Calculated properties

LAK predicts that L12 Mn3Ir in Pm-3m has a μ_spin(Mn) of 3.97 μ_B. Experiment gives it an ordered moment of 2.6 μB (L12 (AuCu3 type), for Mn). PBE+D3 gives Nowotny chimney-ladder Mn15Si26 a μ_spin(Mn) of 0.00 μ_B. DFT-r2SCAN predicts that tetragonal dimanganese antimonide has a μ_spin(Mn) of 4.24 μ_B. Experimentally, it has an ordered moment of 3.87 μB (Cu2Sb type, for Mn, Mn II site). revTPSS predicts that FeB-type MnB in Pnma has a μ_spin(Mn) of 1.82 μ_B. B3LYP gives SrMn2As2 in P-3m1 a μ_spin(Mn) of 4.26 μ_B. Experimentally, it has an ordered moment of 3.6 μB (trigonal CaAl2Si2-type, for Mn, neutron diffraction). HSE06+D3 gives iseite (Mn2Mo3O8) (remark: D3 may have made this false) a μ_spin(Mn) of 4.16 μ_B and a μ_spin(Mo) of 0.00 μ_B. In the lab, it shows an ordered moment of 4.2 μB (for Mn, 2 K, neutron powder diffraction). BLYP predicts that hexagonal Mn5Si3 has a μ_spin(Mn) of 2.74 μ_B. In the lab, it shows an ordered moment of 2.3 μB (for Mn, the largest of the sites' moments). HSE06+D3 predicts that Heusler Ru2MnGa in Fm-3m has a μ_spin(Mn) of 3.49 μ_B. DFT-HSE06 gives Mn3Si in Fm-3m a μ_spin(Mn) of 4.14 μ_B. Experimentally, Mn3Si (Fm-3m) has an ordered moment of 0.19 μB (D0_3, for Mn, 4.2 K, B/D sites). r²SCAN with its own U and V gives Mn3Ta2O8 in I41/a (on the r2SCAN+U structure) a μ_spin(Mn) of 4.35 μ_B. MS2 gives triclinic K2Mn(SO4)2·2H2O in P-1 a μ_spin(Mn) of 4.24 μ_B. vdW-DF2 predicts that Mn3O4 in I41/amd has a μ_spin(Mn) of 3.79 μ_B. Experimentally, it has an ordered moment of 4.65 μB (for Mn, the largest, on the Mn²⁺ site, at 4.2 K, by neutron diffraction). DFT-r2SCAN predicts that FeSi-type manganese silicide has a μ_spin(Mn) of 2.19 μ_B. When it is measured, the ordered moment is 0.4 μB (cubic B20, for Mn, helimagnetic ordered state). r²SCAN+rVV10 predicts that cubic rubidium trifluoromanganate has a μ_spin(Mn) of 4.21 μ_B. BEEF-vdW predicts that monoclinic Mn2Al3Si3O11(OH)3 in P2_1/m has a μ_spin(Mn) of 4.25 μ_B. revTPSS predicts that spinel manganese thiochromite has a μ_spin(Mn) of 3.94 μ_B and a μ_spin(Cr) of 2.55 μ_B. In experiments on it, the ordered moment is 4.7 μB (for Mn, at 4.2 K, by neutron diffraction) and the ordered moment is 3 μB (powder, for Cr, 4.2 K, neutron diffraction). r²SCAN+U gives orthopyroxene manganese metagermanate a μ_spin(Mn) of 4.21 μ_B. Measurements on it find an ordered moment of 4.27 μB (orthopyroxene (enstatite type), for Mn, 4.2 K, first Mn sublattice, neutron diffraction). DFT-PBE predicts that rock-salt manganous oxide in Fm-3m has a μ_spin(Mn) of 4.05 μ_B. In the lab, it shows an ordered moment of 4.58 μB (for Mn). r²SCAN0 predicts that spinel manganous ferrite in Fd-3m has a μ_spin(Mn) of 4.03 μ_B and a μ_spin(Fe) of 4.10 μ_B. Experiment gives it an ordered moment of 4.6 μB (spinel, powder, for Mn, 4.2 K, mean over tetrahedral A site, about 81% Mn, rest Fe, neutron diffraction) and an ordered moment of 4.6 μB (spinel, for Fe, 4.2 K, octahedral B site, neutron diffraction). PBE+U predicts that HoMnO3 in P63cm (remark: 4f moments left out) has a μ_spin(Mn) of 3.39 μ_B. When it is measured, the ordered moment is 3.1 μB (for Mn, 2 K, neutron powder diffraction). r²SCAN+U+rVV10 predicts that scacchite (manganous chloride) in R-3m has a μ_spin(Mn) of 4.50 μ_B. LAK gives C14 ScMn2 a μ_spin(Mn) of 3.92 μ_B. DFT (LDA) predicts that olivine lithium manganese(II) phosphate has a μ_spin(Mn) of 3.98 μ_B. Measurements on it find an ordered moment of 5.2 μB (olivine, for Mn, neutron diffraction). r²SCAN+D4 predicts that tetragonal dimanganese boride in I4/mcm has a μ_spin(Mn) of 2.57 μ_B and a μ_spin(B) of 0.01 μ_B. PBE0 gives mullite-type BiMn2O5 a μ_spin(Mn) of 3.27 μ_B. vdW-DF2 predicts that Heusler Mn2VAl has a μ_spin(Mn) of 1.38 μ_B and a μ_spin(V) of 0.73 μ_B. Measurements on it find an ordered moment of 1.5 μB (L21, for Mn, 298 K, neutron powder diffraction) and an ordered moment of 0.9 μB (for V, by neutron diffraction). B3LYP predicts that manganese germanium phosphide chalcopyrite has a μ_spin(Mn) of 4.16 μ_B. AM05 gives orthorhombic manganous sulfate in Cmcm a μ_spin(Mn) of 4.08 μ_B. In the lab, it shows an ordered moment of 4.8 μB (orthorhombic, for Mn, 4.2 K). DFT-PBEsol predicts that full-Heusler Pd2MnSn has a μ_spin(Mn) of 3.85 μ_B. Measurements on it find an ordered moment of 4.2 μB (for Mn). vdW-DF3-opt2 gives AlB2-type manganese diboride a μ_spin(Mn) of 2.15 μ_B. As measured, it has an ordered moment of 2.6 μB (powder, for Mn, neutron diffraction). vdW-DF3-opt2 gives tetragonal platinum manganese in P4/mmm a μ_spin(Mn) of 3.60 μ_B. In experiments on it, the ordered moment is 4.3 μB (powder, for Mn, 295 K, neutron diffraction). DFT-PBE gives 2-MnP4 in P-1 a μ_spin(Mn) of 0.00 μ_B.